Calculations on PdIF in Pca2_1 with rev-vdW-DF2 yield a volume per atom of 21.1 Å³ per atom.
With r²SCAN, we obtain for Lu2ThS4 in Cmmm a G of 43 GPa and a Young modulus of 107 GPa.
With r2SCAN+rVV10, we obtain for Cs2TeAt4I2 in I4/mmm a volume per atom of 46.3 Å³ per atom.
With G0W0@HSE06, we obtain for NiCoF6 in R-3 (start: HSE06) an Eg (G0W0/HSE06) of 2.92 eV, a smallest same-spin direct gap from G0W0 on top of HSE06 of 2.97 eV, a splitting between majority- and minority-spin conduction band edges in HSE06-based G0W0 of 0.52 eV and an energy separation between spin-up and spin-down valence band maxima from one-shot GW on HSE06 of 0.66 eV.
In experiments on KZnF3 (Pm-3m), the volume is 13.29 Å³/atom (diffraction). With PBE, we obtain for cubic perovskite KZnF3 a volume per atom of 14.1 Å³ per atom.
With optB86b-vdW, we obtain for OsSeI in P-3m1 (nonmagnetic calculation) a calculated band gap of 0.38 eV.
Calculations on Sr(ClO4)2 in C2/c with r2SCAN+rVV10 yield a magnetic moment per atom of 0.00 μB per atom.
With r²SCAN, we obtain for Zr2Fe3Be in P6_3/mmc a current spin polarization (I_maj − I_min)/(I_maj + I_min) of 0.0 %.
With r2SCAN+rVV10, we obtain for PbSb2O6-type CaSb2O6 a formation enthalpy of -2.13 eV per atom.
With r²SCAN, we obtain for rhombohedral CaUO4 a magnetic moment per atom of 0.00 μB per atom.
Experimentally, Nd2O3 (P-3m1) has an optical gap of 4.7 eV (at an unstated temperature, on a single crystal). With PBE, we obtain for Nd2O3 in P-3m1 (nonmagnetic calculation) (remark: 4f levels left out) a calculated band gap of 3.80 eV.
Calculations on CoSbS in P2_13 (gap: own, wavelength: 589, thickness: 500) with r²SCAN yield a birefringence at a wavelength of 589 nm of 0.000.